Simulation summary

According to Boltzmann equation in r2SCAN+U, Mg$_4$VO$_5$ (space group No. 166) (temperature: 300) (remark: without scattering by spins) has an average lattice thermal conductivity at room temperature (r2SCAN+U) of 27.0 W/m·K, a smallest principal value of the lattice thermal conductivity tensor at room temperature from the Boltzmann transport equation with r²SCAN+U of 19.11 W/m·K and a ratio of κ$_{ph}$ along the most conductive direction to that along the least conductive (300 K, Boltzmann equation, r²SCAN+U) of 1.62.

According to Boltzmann equation in r2SCAN+U, Gd$_7$ScMo$_6$O$_{30}$ (space group No. 148) (temperature: 300) (remark: without scattering by spins) has an average lattice thermal conductivity at room temperature (r2SCAN+U) of 1.50 W/m·K, a smallest principal value of the lattice thermal conductivity tensor at room temperature from the Boltzmann transport equation with r²SCAN+U of 1.48 W/m·K and a ratio of κ$_{ph}$ along the most conductive direction to that along the least conductive (300 K, Boltzmann equation, r²SCAN+U) of 1.04.

According to Boltzmann equation in r2SCAN+U, NiSi(BO$_3$)$_2$ (space group No. 148) (temperature: 300) (remark: without scattering by spins) has an average lattice thermal conductivity at room temperature (r2SCAN+U) of 22.9 W/m·K, a smallest principal value of the lattice thermal conductivity tensor at room temperature from the Boltzmann transport equation with r²SCAN+U of 18.58 W/m·K and a ratio of κ$_{ph}$ along the most conductive direction to that along the least conductive (300 K, Boltzmann equation, r²SCAN+U) of 1.35.

At the Boltzmann equation in r2SCAN+U level, Y$_2$AlMoO$_6$ (space group No. 14) (temperature: 300) (remark: without scattering by spins) shows an average lattice thermal conductivity at room temperature (r2SCAN+U) of 6.00 W/m·K, a smallest principal value of the lattice thermal conductivity tensor at room temperature from the Boltzmann transport equation with r²SCAN+U of 5.79 W/m·K and a ratio of κ$_{ph}$ along the most conductive direction to that along the least conductive (300 K, Boltzmann equation, r²SCAN+U) of 1.10.

At the Boltzmann equation in r2SCAN+U level, ScCr(BO3)2 (space group R-3) (temperature: 300) (remark: without scattering by spins) shows an average lattice thermal conductivity at room temperature (r2SCAN+U) of 24.7 W/m·K, a smallest principal value of the lattice thermal conductivity tensor at room temperature from the Boltzmann transport equation with r²SCAN+U of 21.05 W/m·K and a ratio of κ$_{ph}$ along the most conductive direction to that along the least conductive (300 K, Boltzmann equation, r²SCAN+U) of 1.26.

According to Boltzmann equation in r2SCAN+U, Ba2VWO6 (space group Fm-3m) (temperature: 300) (remark: without scattering by spins) has an average lattice thermal conductivity at room temperature (r2SCAN+U) of 9.00 W/m·K, a smallest principal value of the lattice thermal conductivity tensor at room temperature from the Boltzmann transport equation with r²SCAN+U of 9.02 W/m·K and a ratio of κ$_{ph}$ along the most conductive direction to that along the least conductive (300 K, Boltzmann equation, r²SCAN+U) of 1.00.

At the Boltzmann equation in r2SCAN+U level, CoAuO$_2$ (space group No. 166) (temperature: 300) shows an average lattice thermal conductivity at room temperature (r2SCAN+U) of 72.8 W/m·K, a smallest principal value of the lattice thermal conductivity tensor at room temperature from the Boltzmann transport equation with r²SCAN+U of 46.49 W/m·K, a ratio of κ$_{ph}$ along the most conductive direction to that along the least conductive (300 K, Boltzmann equation, r²SCAN+U) of 1.85, an average frequency-normalised phonon broadening at room temperature from r2SCAN+U Boltzmann transport calculations of 0.45 % and a proportion of κ$_{lat}$ due to intermode phonon tunnelling at room temperature (Boltzmann transport, r²SCAN+U) of 0.12 %.

According to Boltzmann equation in r2SCAN+U, Ge2VO6 (space group P42/mnm) (temperature: 300) (remark: without scattering by spins) has an average lattice thermal conductivity at room temperature (r2SCAN+U) of 27.0 W/m·K, a smallest principal value of the lattice thermal conductivity tensor at room temperature from the Boltzmann transport equation with r²SCAN+U of 23.91 W/m·K and a ratio of κ$_{ph}$ along the most conductive direction to that along the least conductive (300 K, Boltzmann equation, r²SCAN+U) of 1.38.

At the Boltzmann equation in r2SCAN+U level, Ni3B7O13I (space group R3c) (temperature: 300) (remark: without scattering by spins) shows an average lattice thermal conductivity at room temperature (r2SCAN+U) of 7.22 W/m·K, a smallest principal value of the lattice thermal conductivity tensor at room temperature from the Boltzmann transport equation with r²SCAN+U of 6.89 W/m·K and a ratio of κ$_{ph}$ along the most conductive direction to that along the least conductive (300 K, Boltzmann equation, r²SCAN+U) of 1.15.

According to Boltzmann equation in r2SCAN+U, BaCu$_6$O$_4$ (space group No. 52) (temperature: 300) has an average lattice thermal conductivity at room temperature (r2SCAN+U) of 0.96 W/m·K, a smallest principal value of the lattice thermal conductivity tensor at room temperature from the Boltzmann transport equation with r²SCAN+U of 0.77 W/m·K, a ratio of κ$_{ph}$ along the most conductive direction to that along the least conductive (300 K, Boltzmann equation, r²SCAN+U) of 1.43, an average frequency-normalised phonon broadening at room temperature from r2SCAN+U Boltzmann transport calculations of 3.85 % and a proportion of κ$_{lat}$ due to intermode phonon tunnelling at room temperature (Boltzmann transport, r²SCAN+U) of 37.23 %.

According to Boltzmann equation in r2SCAN+U, YNi2InO7 (space group Imma) (temperature: 300) has an average lattice thermal conductivity at room temperature (r2SCAN+U) of 4.33 W/m·K, a smallest principal value of the lattice thermal conductivity tensor at room temperature from the Boltzmann transport equation with r²SCAN+U of 4.18 W/m·K, a ratio of κ$_{ph}$ along the most conductive direction to that along the least conductive (300 K, Boltzmann equation, r²SCAN+U) of 1.10, a r2SCAN+U average phonon linewidth-to-frequency ratio at room temperature of 2.3 % and a proportion of κ$_{lat}$ due to intermode phonon tunnelling at room temperature (Boltzmann transport, r²SCAN+U) of 13.67 %.

According to Boltzmann equation in r2SCAN+U, NiPd(BO$_3$)$_2$ (space group No. 148) (temperature: 300) (remark: without scattering by spins) has an average lattice thermal conductivity at room temperature (r2SCAN+U) of 28.7 W/m·K, a smallest principal value of the lattice thermal conductivity tensor at room temperature from the Boltzmann transport equation with r²SCAN+U of 20.72 W/m·K and a ratio of κ$_{ph}$ along the most conductive direction to that along the least conductive (300 K, Boltzmann equation, r²SCAN+U) of 1.58.

According to Boltzmann equation in r2SCAN+U, Ni$_3$O$_4$ (space group No. 65) (temperature: 300) (remark: without scattering by spins) has an average lattice thermal conductivity at room temperature (r2SCAN+U) of 23.7 W/m·K and a smallest principal value of the lattice thermal conductivity tensor at room temperature from the Boltzmann transport equation with r²SCAN+U of 17.45 W/m·K.

At the Boltzmann equation in r2SCAN+U level, NiRu(BO3)2 (space group R-3) (temperature: 300) (remark: without scattering by spins) shows an average lattice thermal conductivity at room temperature (r2SCAN+U) of 18.1 W/m·K, a smallest principal value of the lattice thermal conductivity tensor at room temperature from the Boltzmann transport equation with r²SCAN+U of 14.61 W/m·K and a ratio of κ$_{ph}$ along the most conductive direction to that along the least conductive (300 K, Boltzmann equation, r²SCAN+U) of 1.36.

According to Boltzmann equation in r2SCAN+U, Gd3BiTi4O14 (space group P21) (temperature: 300) (remark: without scattering by spins) has an average lattice thermal conductivity at room temperature (r2SCAN+U) of 2.62 W/m·K, a smallest principal value of the lattice thermal conductivity tensor at room temperature from the Boltzmann transport equation with r²SCAN+U of 1.94 W/m·K and a ratio of κ$_{ph}$ along the most conductive direction to that along the least conductive (300 K, Boltzmann equation, r²SCAN+U) of 1.63.

At the Boltzmann equation in r2SCAN+U level, Ni$_2$PtGeO$_6$ (space group No. 146) (temperature: 300) (remark: without scattering by spins) shows an average lattice thermal conductivity at room temperature (r2SCAN+U) of 20.4 W/m·K, a smallest principal value of the lattice thermal conductivity tensor at room temperature from the Boltzmann transport equation with r²SCAN+U of 20.19 W/m·K and a ratio of κ$_{ph}$ along the most conductive direction to that along the least conductive (300 K, Boltzmann equation, r²SCAN+U) of 1.02.

At the Boltzmann equation in r2SCAN+U level, TaMoO$_4$ (space group No. 109) (temperature: 300) (remark: without scattering by spins) shows an average lattice thermal conductivity at room temperature (r2SCAN+U) of 16.4 W/m·K, a smallest principal value of the lattice thermal conductivity tensor at room temperature from the Boltzmann transport equation with r²SCAN+U of 14.97 W/m·K and a ratio of κ$_{ph}$ along the most conductive direction to that along the least conductive (300 K, Boltzmann equation, r²SCAN+U) of 1.28.

According to Boltzmann equation in r2SCAN+U, ilmenite-type NiMnO$_3$ (space group No. 148) (temperature: 300) (remark: without scattering by spins) has an average lattice thermal conductivity at room temperature (r2SCAN+U) of 25.0 W/m·K, a smallest principal value of the lattice thermal conductivity tensor at room temperature from the Boltzmann transport equation with r²SCAN+U of 23.13 W/m·K and a ratio of κ$_{ph}$ along the most conductive direction to that along the least conductive (300 K, Boltzmann equation, r²SCAN+U) of 1.12.

According to Boltzmann equation in r2SCAN+U, Cu$_3$PdO$_4$ (space group No. 65) (temperature: 300) (remark: without scattering by spins) has an average lattice thermal conductivity at room temperature (r2SCAN+U) of 56.3 W/m·K, a smallest principal value of the lattice thermal conductivity tensor at room temperature from the Boltzmann transport equation with r²SCAN+U of 42.00 W/m·K and a ratio of κ$_{ph}$ along the most conductive direction to that along the least conductive (300 K, Boltzmann equation, r²SCAN+U) of 1.75.

At the Boltzmann equation in r2SCAN+U level, Mg2VO3 (space group P-3m1) (temperature: 300) (remark: without scattering by spins) shows an average lattice thermal conductivity at room temperature (r2SCAN+U) of 29.5 W/m·K, a smallest principal value of the lattice thermal conductivity tensor at room temperature from the Boltzmann transport equation with r²SCAN+U of 24.67 W/m·K and a ratio of κ$_{ph}$ along the most conductive direction to that along the least conductive (300 K, Boltzmann equation, r²SCAN+U) of 1.30.

At the Boltzmann equation in r2SCAN+U level, BiNiO$_3$ (space group No. 2) (temperature: 300) (remark: without scattering by spins) shows an average lattice thermal conductivity at room temperature (r2SCAN+U) of 3.21 W/m·K, a smallest principal value of the lattice thermal conductivity tensor at room temperature from the Boltzmann transport equation with r²SCAN+U of 2.64 W/m·K and a ratio of κ$_{ph}$ along the most conductive direction to that along the least conductive (300 K, Boltzmann equation, r²SCAN+U) of 1.48.

At the Boltzmann equation in r2SCAN+U level, MgNiO$_2$ (space group No. 166) (temperature: 300) (remark: without scattering by spins) shows an average lattice thermal conductivity at room temperature (r2SCAN+U) of 25.2 W/m·K, a smallest principal value of the lattice thermal conductivity tensor at room temperature from the Boltzmann transport equation with r²SCAN+U of 21.83 W/m·K and a ratio of κ$_{ph}$ along the most conductive direction to that along the least conductive (300 K, Boltzmann equation, r²SCAN+U) of 1.23.

According to Boltzmann equation in r2SCAN+U, CuCrO2 (space group R-3m) (temperature: 300) (remark: without scattering by spins) has an average lattice thermal conductivity at room temperature (r2SCAN+U) of 68.0 W/m·K, a smallest principal value of the lattice thermal conductivity tensor at room temperature from the Boltzmann transport equation with r²SCAN+U of 63.73 W/m·K and a ratio of κ$_{ph}$ along the most conductive direction to that along the least conductive (300 K, Boltzmann equation, r²SCAN+U) of 1.20. In experiments on it, the thermal conductivity is 5.5 W/(m K) (polycrystal, 300 K).

According to Boltzmann equation in r2SCAN+U, La$_2$Ti$_2$O$_7$ (space group No. 4) (temperature: 300) has an average lattice thermal conductivity at room temperature (r2SCAN+U) of 1.94 W/m·K, a smallest principal value of the lattice thermal conductivity tensor at room temperature from the Boltzmann transport equation with r²SCAN+U of 1.21 W/m·K, a ratio of κ$_{ph}$ along the most conductive direction to that along the least conductive (300 K, Boltzmann equation, r²SCAN+U) of 1.99, a r2SCAN+U average phonon linewidth-to-frequency ratio at room temperature of 3.3 % and a proportion of κ$_{lat}$ due to intermode phonon tunnelling at room temperature (Boltzmann transport, r²SCAN+U) of 43.22 %.

According to Boltzmann equation in r2SCAN+U, SrW$_2$O$_6$ (space group No. 60) (temperature: 300) (remark: without scattering by spins) has an average lattice thermal conductivity at room temperature (r2SCAN+U) of 4.33 W/m·K, a smallest principal value of the lattice thermal conductivity tensor at room temperature from the Boltzmann transport equation with r²SCAN+U of 3.20 W/m·K and a ratio of κ$_{ph}$ along the most conductive direction to that along the least conductive (300 K, Boltzmann equation, r²SCAN+U) of 1.87.

At the Boltzmann equation in r2SCAN+U level, CuTiO$_3$ (space group No. 1) (temperature: 300) (remark: without scattering by spins) shows an average lattice thermal conductivity at room temperature (r2SCAN+U) of 3.95 W/m·K, a smallest principal value of the lattice thermal conductivity tensor at room temperature from the Boltzmann transport equation with r²SCAN+U of 3.62 W/m·K and a ratio of κ$_{ph}$ along the most conductive direction to that along the least conductive (300 K, Boltzmann equation, r²SCAN+U) of 1.26.

At the Boltzmann equation in r2SCAN+U level, delafossite CuGaO$_2$ (temperature: 300) shows an average lattice thermal conductivity at room temperature (r2SCAN+U) of 27.1 W/m·K, a smallest principal value of the lattice thermal conductivity tensor at room temperature from the Boltzmann transport equation with r²SCAN+U of 22.48 W/m·K, a ratio of κ$_{ph}$ along the most conductive direction to that along the least conductive (300 K, Boltzmann equation, r²SCAN+U) of 1.61, an average frequency-normalised phonon broadening at room temperature from r2SCAN+U Boltzmann transport calculations of 1.83 % and a proportion of κ$_{lat}$ due to intermode phonon tunnelling at room temperature (Boltzmann transport, r²SCAN+U) of 0.57 %.

At the Boltzmann equation in r2SCAN+U level, NiCr$_2$O$_7$ (space group No. 14) (temperature: 300) (remark: without scattering by spins) shows an average lattice thermal conductivity at room temperature (r2SCAN+U) of 1.49 W/m·K, a smallest principal value of the lattice thermal conductivity tensor at room temperature from the Boltzmann transport equation with r²SCAN+U of 1.24 W/m·K and a ratio of κ$_{ph}$ along the most conductive direction to that along the least conductive (300 K, Boltzmann equation, r²SCAN+U) of 1.52.

According to Boltzmann equation in r2SCAN+U, Sr3Ni2O6 (space group R-3c) (temperature: 300) (remark: without scattering by spins) has an average lattice thermal conductivity at room temperature (r2SCAN+U) of 4.96 W/m·K, a smallest principal value of the lattice thermal conductivity tensor at room temperature from the Boltzmann transport equation with r²SCAN+U of 4.69 W/m·K and a ratio of κ$_{ph}$ along the most conductive direction to that along the least conductive (300 K, Boltzmann equation, r²SCAN+U) of 1.18.

According to Boltzmann equation in r2SCAN+U, Ag$_2$Mg$_2$Fe(AsO$_4$)$_3$ (space group No. 15) (temperature: 300) (remark: without scattering by spins) has an average lattice thermal conductivity at room temperature (r2SCAN+U) of 1.86 W/m·K, a smallest principal value of the lattice thermal conductivity tensor at room temperature from the Boltzmann transport equation with r²SCAN+U of 1.33 W/m·K and a ratio of κ$_{ph}$ along the most conductive direction to that along the least conductive (300 K, Boltzmann equation, r²SCAN+U) of 1.68.

According to Boltzmann equation in r2SCAN+U, Ag2Ni3Mn3FePt(AsO4)2(PO4)4 (space group C2) (temperature: 300) (remark: without scattering by spins) has an average lattice thermal conductivity at room temperature (r2SCAN+U) of 1.24 W/m·K, a smallest principal value of the lattice thermal conductivity tensor at room temperature from the Boltzmann transport equation with r²SCAN+U of 1.09 W/m·K and a ratio of κ$_{ph}$ along the most conductive direction to that along the least conductive (300 K, Boltzmann equation, r²SCAN+U) of 1.26.

At the Boltzmann equation in r2SCAN+U level, Cu$_3$TiTa$_3$O$_{11}$ (space group No. 9) (temperature: 300) shows an average lattice thermal conductivity at room temperature (r2SCAN+U) of 1.51 W/m·K, a smallest principal value of the lattice thermal conductivity tensor at room temperature from the Boltzmann transport equation with r²SCAN+U of 1.24 W/m·K, a ratio of κ$_{ph}$ along the most conductive direction to that along the least conductive (300 K, Boltzmann equation, r²SCAN+U) of 1.48, a r2SCAN+U average phonon linewidth-to-frequency ratio at room temperature of 5.5 % and a proportion of κ$_{lat}$ due to intermode phonon tunnelling at room temperature (Boltzmann transport, r²SCAN+U) of 49.57 %.